Calculated properties

At the LDA+U level, F$_6$LiRbZn (No. 149) shows a volume of 13.6 Å³/atom.

At the evGW@r²SCAN level, As$_2$BrCISr$_2$ (No. 8) shows a computed smallest direct gap of 3.000 eV.

According to HSE06, FeGeRuTi (No. 216) (+3% [001] uniaxial strain, lateral dimensions fixed) has a mean distance to the nearest neighbour of 2.577 Å, a shortest distance from Ge to its first shell of neighbours of 2.577 Å and a longest distance from Ge to its first shell of neighbours of 2.577 Å.

At the PET-OMat-S (machine-learned potential) level, CaGa$_2$PdSi (No. 44) shows a formation energy of -0.56 eV/atom.

At the HSE06 level, L12 Pd$_3$Ti (ε$_{biax}$ = +1.5% in the (111) plane, all other strains zero) shows a mean Fermi velocity of 3.020 10⁵ m/s, an energy relative to the unstrained cell of 9.286 meV/atom and a mean in-plane stress, positive in tension of 6.446 GPa.

At the mBJ level, As$_3$Be$_2$PSn$_2$ (No. 5) (ε$_{biax}$ = +3% in the (001) plane, all other strains zero) shows a computed band gap of 1.24 eV.

At the HSE06+D3 level, BrHIY (No. 186) (at p = 3 GPa) shows a lattice constant a of 3.827 Å, a lattice constant c of 14.03 Å, a density of 5.536 g/cm³, a mean distance to the nearest neighbour of 2.585 Å, a shortest distance from I to its first shell of neighbours of 3.033 Å and a longest distance from I to its first shell of neighbours of 3.057 Å.

At the PET-OMAD-S+D3(BJ) (machine-learned potential) level, NiAs-type BaO (P63/mmc) (+1% biaxial strain in the (10-10) plane) (remark: without LO-TO splitting) shows a highest zone-center phonon of 424 cm-1. Experimentally, unstrained BaO (Fm-3m) has a highest zone-centre phonon of 146 cm⁻¹ (infrared TO mode).

According to PBEsol, ordered Ga$_{1.5}$In$_{0.5}$S$_3$ (No. 146) has a bulk modulus of 89 GPa.

At the r2SCAN level, BaCaTe$_3$Zn (No. 63) shows a static dielectric constant of 13.5.

According to r2SCAN, Co$_4$NiSc$_5$ (No. 123) has a lowest optical phonon at the zone centre (negative if imaginary) of 66.06 cm⁻¹.

At the r2SCAN level, AgEuFTe (No. 129) shows a bulk modulus of 53 GPa.

According to PET-MAD-S 1.6 (machine-learned potential), ScInGa2N4 (I-4) has a volume of 13.1 Å³/atom.

At the HSE06 level, HgS$_3$Se$_3$Zn$_5$ (No. 156) shows a lattice constant a of 3.988 Å, a lattice constant c of 19.61 Å, a density of 5.290 g/cm³ and a mean distance to the nearest neighbour of 2.416 Å.

According to PBEsol+DMFT, Cr3Si-type HgTi$_3$ has a largest lasting moment of a d shell in the paramagnet of 0.174 μB, a largest instantaneous moment of a d shell of 1.697 μB and a mass enhancement of the quasiparticles of 1.242.

According to PBEsol, Cd$_2$HgSSe$_2$ (No. 156) has a volume of 27.2 Å³/atom.